Experiment gives undoped ZnO (hexagonal, P63mc) a band gap of 3.3 eV. At the GGA-PBEsol level, an As atom occupying an O lattice site (AsO) in B4 zinc monoxide (site fraction 1/18) shows a theoretical widest gap near the Fermi level of 0.263 eV and a theoretical gap between filled and empty levels of 0.000 eV.

According to GGA-PBEsol, the (11-20) surface of InGaP2 in P3m1 (8.0 Å film) has an electron affinity of 3.81 eV.

According to GGA-PBE, cubic ordered Si<sub>0.375</sub>Ge<sub>0.625</sub> in No. 215 has a highest zone-centre vibration of the computed cell of 392.9 cm⁻¹.

At the r²SCAN level, a Cd atom occupying an Al lattice site (CdAl) in D0c Pt<sub>3</sub>Al (site fraction 1/8) (remark: doubtful: the average over energy may be far from the value at the Fermi level itself, and can even change the other way) shows a density of states within about 0.4 eV of the Fermi level of 0.564 states/eV per atom.

According to r²SCAN+D3(BJ)-ATM, a Zn atom occupying an Al lattice site (ZnAl) (next to 9 Al and 3 Mo) in triclinic MoAl<sub>5</sub> in No. 2 (site fraction 1/30) (remark: doubtful: it includes the strain energy of another functional's geometry) has a substitution energy of 0.25 eV.

According to r²SCAN, the (111) surface of Cs2SnI6 in Fm-3m (6.7 Å film) has a surface energy of 0.07 J/m².

When NbIrSi (Pnma) is measured, a = 6.413, b = 3.795, c = 7.277 Å (diffraction, on the paper's own axes). At the GGA-PBEsol level, orthorhombic NbIrSi in No. 62 shows a lattice constant a of 6.393 Å, a lattice constant b of 3.781 Å, a lattice constant c of 7.262 Å, a density of 11.85 g/cm³, a mean distance to the nearest neighbour of 2.485 Å and a shortest distance between two atoms of 2.394 Å.

According to vdW-DF-cx, trigonal vanadium(IV) selenide in No. 164 (remark: not the ground state) has a magnetic moment of 0.00 μB per atom.

At the SevenNet-0 (machine-learned potential) level, Sc3TiN4 in Pm-3m shows a shear modulus (Hill average) of 100.4 GPa, a Young's modulus (Hill average) of 259.2 GPa, a highest zone-centre vibration of the computed cell of 439.2 cm⁻¹, an energy of mixing from ScN and TiN in the Fm-3m structure of 13.50 meV/atom, a Poisson's ratio (Hill average) of 0.291 and a longitudinal speed of sound in a polycrystal of 8.699 km/s.

According to GGA-PBEsol, Cd2HgS3 in P3m1 has a lattice constant a of 4.139 Å and a lattice constant c of 20.25 Å.

At the HSE06@PBE level, a neutral missing Br atom (VBr) in monoclinic ordered KCl<sub>0.6</sub>Br<sub>0.4</sub> in No. 12 (30-atom host supercell) shows a theoretical widest gap near the Fermi level of 4.353 eV, a theoretical gap between filled and empty levels of 0.430 eV, a net spin moment of the cell of 1 μB and a largest spin moment on one atom of 0.006 μB.

At the GGA-PBEsol level, the (11-20) surface of WTiC2 in P-6m2 (7.2 Å film) shows a mean distance to the nearest neighbour of 2.012 Å, a distance between the film's outermost nuclei of 5.907 Å and a shortest distance between two atoms of 1.943 Å.

According to GGA-PBE, rhombohedral Ta<sub>3</sub>Nb<sub>3</sub>Fe<sub>7</sub> in No. 160 (remark: doubtful: it includes the strain energy of another functional's geometry) has an energy of mixing from Ta6Fe7 and Nb6Fe7 in the R-3m structure of 0.514 meV/atom.

At the rev-vdW-DF2 level, orthorhombic HfTaNbC<sub>3</sub>(010) in No. 44 (9.0 Å slab) shows a work function of 3.84 eV.

According to r²SCAN, TaNb5As6 in P-6m2 has a lattice constant a of 3.423 Å and a lattice constant c of 20.75 Å.

According to PW91, CsCl-type AgCd(110) (11.7 Å slab) (remark: doubtful) has a density of states within about 0.2 eV of the Fermi level of 0.361 states/eV per atom.

At the r²SCAN+D3(BJ) level, a free-standing 2D crystal of monoclinic Hf<sub>3</sub>SSe<sub>5</sub> in No. 8 (2 layers thick) shows a mean distance to the nearest neighbour of 2.622 Å, a height between the outermost atoms of 9.349 Å and a mean spacing of the layers of 6.195 Å.

According to GGA-PBEsol, Mg2CdSnZn4O8 in P1 has a hole mass (harmonic mean over directions) of 1.668 m_e and an energy of mixing from MgCdZn2O4 and MgSnZn2O4 in the P1 structure of -13.56 meV/atom.

At the GGA-PBEsol level, orthorhombic TaNb<sub>2</sub>C<sub>3</sub>(010) in No. 71 (4.4 Å slab) shows a density of states within about 0.2 eV of the Fermi level of 0.386 states/eV per atom.

According to HSE, hexagonal LiBaBi in No. 187 has a theoretical band gap of 0.88 eV.

At the revPBE level, orthorhombic Ni<sub>3</sub>Sb(100) in No. 59 (8.4 Å slab) (remark: doubtful: it includes the strain energy of another functional's geometry) shows a surface energy of 0.90 J/m².

At the DFT-LDA level, nisbite (nickel diantimonide) shows a density of states within about 0.2 eV of the Fermi level of 0.436 states/eV per atom.

At the HSE06@PBE level, a (100)-cut slab of RbGaF<sub>4</sub> (~7 Å thick, indexed on the ordered crystal's axes) shows a theoretical smallest direct gap of 7.831 eV.

At the PET-OMat-S (machine-learned potential) level, trigonal Cd<sub>3</sub>Hg<sub>3</sub>S<sub>2</sub>Se<sub>4</sub> in No. 156 shows a shear modulus (Hill average) of 15.05 GPa, a Young's modulus (Hill average) of 40.66 GPa, an elastic constant C11 of 66.36 GPa, an elastic constant C12 of 38.37 GPa, an elastic constant C13 of 30.66 GPa and an elastic constant C33 of 75.69 GPa.

At the HSE level, a neutral Ge antisite on the Si site (GeSi) (site 2 of 2) in tetragonal ordered Ge<sub>0.5</sub>Si<sub>2.5</sub>N<sub>4</sub> in No. 82 (28-atom host supercell) shows a theoretical widest gap near the Fermi level of 5.308 eV and a theoretical gap between filled and empty levels of 5.308 eV.

When BaSnO3 (Pm-3m) is measured, the shear modulus is 99.9 GPa (polycrystal, 95% dense, ultrasonic pulse-echo), the Young's modulus is 244 GPa (ceramic, 298 K, 95% dense) and the Poisson's ratio is 0.22 (cubic, ceramic). According to PET-OMAD-S+D3(BJ) (machine-learned potential), cubic barium metastannate has a shear modulus (Hill average) of 100.7 GPa, a Young's modulus (Hill average) of 249.1 GPa, an elastic constant C11 of 299.1 GPa, an elastic constant C12 of 87.49 GPa, an elastic constant C44 of 97.39 GPa and a Poisson's ratio (Hill average) of 0.237.

At the GGA-PBE level, the (11-20) surface of Ti2Pt2GeSi in R3m (6.2 Å film) shows a work function of 4.08 eV.

According to DFT-LDA, a neutral Zr vacancy in HfZrS2Te2 in Pm (24-atom cell) has a density of states within about 0.4 eV of the Fermi level of 0.360 states/eV per atom.

According to GGA-PBEsol, a (0001)-cut slab of elemental bismuth (thickness ≈ 8 Å, Sb substituted for the outermost Bi) has a mean distance to the nearest neighbour of 3.022 Å, a height between the outermost atoms of 5.422 Å and a distance from a replaced site to the nearest atom of the rest of the film of 3.022 Å.

At the r²SCAN level, a neutral H interstitial in TaNbCo6 in P-6m2 (24-atom cell, from the pure elements) shows a formation energy of -0.13 eV.

At the GGA-PBE level, tetragonal RhCo<sub>2</sub>NiAl<sub>4</sub> in No. 123 shows a lattice constant a of 2.915 Å, a lattice constant c of 11.54 Å, a density of 6.561 g/cm³, a mean distance to the nearest neighbour of 2.500 Å and a mean distance from Rh to its 14 nearest neighbours of 2.730 Å.

According to PBE+D3(BJ), a neutral Pt antisite on the Ti site (PtTi) in trigonal TiPt<sub>2</sub>Se<sub>6</sub> in No. 164 (pure-element reservoirs, 36-atom supercell) has a formation energy of 2.65 eV.